Calculations on PtCuAl4 intermetallic (#65) (at 12 GPa) with PBEsol yield a cell volume per atom of 15.3 A^3/atom.
With PET-OMat-S (machine-learned potential), we obtain for ordered GeS0.5Te0.5 (#6) ((001) in-plane biaxial strain of -1.6%) a cell volume per atom of 25.8 A^3/atom.
Calculations on ordered WGe0.5Si1.5 (#12) with PBEsol yield a cell volume per atom of 13.8 A^3/atom.
With SevenNet-l3i5 (machine-learned potential), we obtain for ordered InGa0.5Al0.5O3 (#146) ((0001) in-plane biaxial strain of +2.4%) a cell volume per atom of 11.6 A^3/atom.
With MACE-MPA-0 (machine-learned potential), we obtain for Nd2O2Se (P-3m1) a cell volume per atom of 19.6 A^3/atom. Measurements on it find a volume of 19.12 Å³/atom (diffraction).
Calculations on diamond-cubic Ge (Fd-3m) with r2SCAN yield a cell volume per atom of 22.9 A^3/atom. In experiments on it, the volume is 22.63 Å³/atom (diffraction).
Calculations on NbN (niobium(III) nitride) (#109) with PBEsol yield a cell volume per atom of 10.7 A^3/atom. In the lab, NbN (Fm-3m) shows a volume of 10.47 Å³/atom (diffraction).
With PBEsol, we obtain for WMo6 (Fmmm) (+2.25% biaxial strain in the (001) plane) a cell volume per atom of 15.8 A^3/atom.
Calculations on ordered Cd0.5Zn0.5TiO3 (#146) ((0001) in-plane biaxial strain of -1%) with MACE-MPA-0 (machine-learned potential) yield a cell volume per atom of 11.3 A^3/atom.
Calculations on ordered Si0.5Ge0.25Sn0.25 (#156) with PBEsol yield a cell volume per atom of 23.9 A^3/atom.
With PBEsol, we obtain for VRe3 intermetallic (#65) a cell volume per atom of 14.2 A^3/atom.
Calculations on NaSrTa2O6 (sodium strontium tantalum oxide) (#65) with MACE-MPA-0 (machine-learned potential) yield a cell volume per atom of 13.0 A^3/atom.
Calculations on RuCoIr2Si8 (ruthenium cobalt iridium silicide) (#10) (at 2.5 GPa) with PET-MAD-S 1.6 (machine-learned potential) (remark: doubtful: it relaxed to a cell whose proportions differ from the given one's by over 8%) yield a cell volume per atom of 14.3 A^3/atom.
Calculations on B1 zirconium(III) nitride ((001) in-plane biaxial strain of +2.4%) with PET-OMAD-S (machine-learned potential) yield a cell volume per atom of 12.2 A^3/atom. In the lab, unstrained ZrN (Fm-3m) shows a volume of 11.99 Å³/atom (diffraction).
With PBEsol, we obtain for MgW (Cmmm) a cell volume per atom of 16.6 A^3/atom. In the lab, MgW (P2/c) shows a volume of 32.58 Å³/atom (diffraction).
With PET-OMat-S (machine-learned potential), we obtain for Si3CGe2 (#8) ((010) in-plane biaxial strain of +2%) a cell volume per atom of 17.9 A^3/atom.
Calculations on CTi2O6 (#21) with SevenNet-0 (machine-learned potential) yield a cell volume per atom of 15.4 A^3/atom.
Calculations on ordered Mg0.25Cd0.75Te (#8) (Cm configuration, 46% heteroatomic pairs) with PBEsol yield a cell volume per atom of 34.0 A^3/atom.
Calculations on FeSi-type ruthenium monosilicide with AM05 yield a cell volume per atom of 12.9 A^3/atom.
With PBE, we obtain for ZrMnGe (zirconium manganese germanide) (#62) a cell volume per atom of 16.7 A^3/atom.
Calculations on FePbGeTaO6 (#216) with WC yield a cell volume per atom of 12.4 A^3/atom.
Calculations on VCa3CAs2 (#187) with PBEsol yield a cell volume per atom of 21.6 A^3/atom.
Calculations on ordered InP0.75As0.25 (#38) with PBEsol yield a cell volume per atom of 26.1 A^3/atom.
With PBE, we obtain for CsSbSe2 (#13) a cell volume per atom of 42.2 A^3/atom. In the lab, CsSbSe2 (P21/c) shows a volume of 35.65 Å³/atom (diffraction).
Calculations on corundum-type diiron trioxide with rigid-ion Morse (force field) yield a cell volume per atom of 9.5 A^3/atom. Experimentally, it has a volume of 10.06 Å³/atom (diffraction).
With EAM (force field), we obtain for L11 CuPt (#166) ((0001) in-plane biaxial strain of +1%) a cell volume per atom of 12.9 A^3/atom.
Calculations on HgIn (P-6m2) with r2SCAN yield a cell volume per atom of 25.9 A^3/atom. As measured, HgIn (R-3m) has a volume of 24.25 Å³/atom (diffraction).
Calculations on Ti2TaRu3Ge3 (titanium tantalum ruthenium germanide) (#38) with PET-OMat-S (machine-learned potential) yield a cell volume per atom of 15.3 A^3/atom.
Calculations on TiVO4 (titanium vanadium oxide) (#14) (under uniaxial strain of -1.6% in the [100] direction) with PET-OMat-S (machine-learned potential) yield a cell volume per atom of 10.4 A^3/atom.
With PBE, we obtain for Bi2ScAlO6 (bismuth scandium aluminum oxide) (#123) (at 6 GPa) a cell volume per atom of 11.8 A^3/atom.
With MACE-MPA-0 (machine-learned potential), we obtain for Nd2O2Te (neodymium oxytelluride) (#164) a cell volume per atom of 21.4 A^3/atom. Experiment gives Nd2O2Te (I4/mmm) a volume of 20.75 Å³/atom (diffraction).
Calculations on As (arsenic) (#221) with WC yield a cell volume per atom of 20.3 A^3/atom. Experiment gives As (R-3m) a volume of 21.33 Å³/atom (78 K, diffraction).